| Compound | Space group | Case | Method | Remark | Result | lab value |
|---|---|---|---|---|---|---|
| LiFeAs | - | thin film exposing the (100) face, about 8 Å thick, with Cd for the outermost Li | DFT-PBE | - | near-Fermi-level density of states (DOS, window half-width ≈ 0.2 eV) 0.671 states/eV per atom; degree of spin polarisation around E_F -11.79 %; maximum site-projected spin moment 2.175 μB | - |
| Si3C | P-4m2, tetragonal | substitutional phosphorus on the silicon site (next to 2 C), 8.33% P | GFN1-xTB (tight binding) | - | near-Fermi-level density of states (DOS, window half-width ≈ 0.4 eV) 0.189 states/eV per atom | - |
| Li3Cl2Br | P3m1, trigonal | neutral fluorine in an interstitial position, 36-atom cell | DFT-PBE | doubtful: the moment doesn't fit the electron count, so bands are partly filled on this k-mesh | net magnetic moment of the simulation cell (spin only) 0.783 μB; maximum site-projected spin moment 0.205 μB | - |
| Sb2SeTe2 | R3m, rhombohedral | two-dimensional structure, 2 layers | hybrid DFT (HSE06) | doubtful | ionization potential (IP) 5.46 eV | - |
| Ti2TaW3(11-20) surface | P3m1, trigonal | 6.7 Å film | DFT (r2SCAN) | - | surface energy σ 2.80 J/m^2 | - |
| L12 Ni3Fe | - | - | DFT-PBE | - | a 3.541 Å; mass density 8.672 g/cm³; mean nearest-neighbour (NN) spacing 2.504 Å; minimum interatomic distance 2.504 Å | a = 3.555 Å (L1_2) |
| half-Heusler MgCuBi | - | substitutional tellurium on the bismuth site, 1 in 8 | DFT-PBE | doubtful | energy of substitution -0.14 eV | - |
| ZrSnS2Se2 | P2/m | sheet, 1 layer | PBE+D3(BJ) | - | cleavage energy E_cl 0.38 J/m^2 | - |
| V2NbN3 | P-6m2 | neutral N interstitial, 24-atom cell, from the pure elements | LAK | doubtful: it includes the strain energy of another functional's geometry | energy of formation 5.24 eV | - |
| Al2GeSiO7(010) surface | Cm, monoclinic | 7.8 Å film | DFT-PBEsol | - | calculated lowest direct band-gap energy E_dir 2.962 eV | - |
| W5Au3 | Im-3m, cubic | - | PET-OMat-S (machine-learned potential) | - | formation energy 0.61 eV atom⁻¹ | - |
| ZrTiSi2(010) surface | P2_1/m, monoclinic | 7.4 Å film | DFT (r2SCAN) | - | electron work function 3.75 eV | - |
| zinc-blende InP | F-43m | - | DFT-PBE | - | volume 26.5 A^3/atom | volume 25.27 Å³/atom (diffraction) |
| ZrTiSe4 | P2/m | - | DFT (LDA) | - | near-Fermi-level density of states (DOS, window half-width ≈ 0.2 eV) 0.233 states/eV per atom | - |
| MnP-type WP(100) surface | Pnma, orthorhombic | 14.2 Å film | DFT (LDA) | - | near-Fermi-level density of states (DOS, window half-width ≈ 0.2 eV) 0.486 states/eV per atom | - |
| W2Mo3C5 | P-6m2 | neutral W vacancy, 40-atom cell, from the pure elements | PET-OMat-S (machine-learned potential) | - | energy of formation 5.62 eV | - |